Calculated properties

compound  symmetry  system  observed  theory  remark  result
ordered AlTe0.5Se0.25S0.25  P3m1  -  -  PBE+D3(BJ)  -  formation enthalpy -0.5 eV/atom
Hf3Si3N8  P-6  -  -  LDA  doubtful  orientationally averaged effective hole mass (harmonic average) 1.757 m0
Be2C  Fm-3m  -  -  GGA-PBE  -  electron effective mass 0.30 m0
LuScF6  P2/m  -  -  HSE  -  calculated energy band gap 8.0 eV
ordered Sn0.375Ge0.625  Pm  -  -  GGA-PBEsol  -  near-Fermi-level density of states (DOS, window half-width ≈ 0.2 eV) 0.120 states/eV per atom
ZnBi2O6  P42/mnm  +3% biaxial strain in the (001) plane  ZnBi2O6 (P42/mnm): band gap = 1.8 eV (approximate, n-type conducting)  HSE  doubtful: the step to a band edge, which was taken from another method's bands, may not hold here  calculated energy band gap 0.0 eV
Al2NiRu  P4/mmm  -  -  RPBE  -  elastic constant C13 107.2 GPa; elastic constant C33 298.2 GPa; elastic constant C44 102.9 GPa
CdO  P42/mnm  -  CdO (Fm-3m): volume = 12.94 Å³/atom (diffraction)  r²SCAN  -  volume per atom 17 Å3/atom
ordered Sn0.375Si0.625  P-43m  lattice parameters set to Si5Ge3 values  -  PET-OMAD-S (machine-learned potential)  -  lowest optical phonon frequency at Γ (imaginary shown as negative) -46.75 cm-1
Ni2Sc2N3Cl3  P-6m2  -  -  revPBE  doubtful  near-Fermi-level density of states (DOS, window half-width ≈ 0.2 eV) 0.317 states/eV per atom; DOS spin polarization near EF -0.49 %
ordered GaP0.75As0.25  Amm2  external pressure of 6 GPa  -  GGA-PBE  -  volume per atom 20 Å3/atom
ordered PdGe0.5Si0.5  Pmn21  (001)-plane biaxial strain: +1.5%  -  MACE-MPA-0 (machine-learned potential)  -  volume per atom 16 Å3/atom
elpasolite LaLiCs2Cl6  -  external pressure of 4 GPa  -  HSE06@PBE  -  calculated minimum vertical band gap 6.462 eV
Co4SmP2  P42/mnm  -  -  GGA-PBE  -  volume per atom 13 Å3/atom
WO3  Pm-3m  +0.8% biaxial strain in the (001) plane  -  r²SCAN  without LO-TO splitting  maximum zone-center phonon frequency (no LO-TO splitting) 584 cm-1
ordered Hf0.75Zr0.25O2  P-4m2  (001)-plane biaxial strain: +1.2%  -  PBE0@PBE  -  calculated minimum vertical band gap 6.999 eV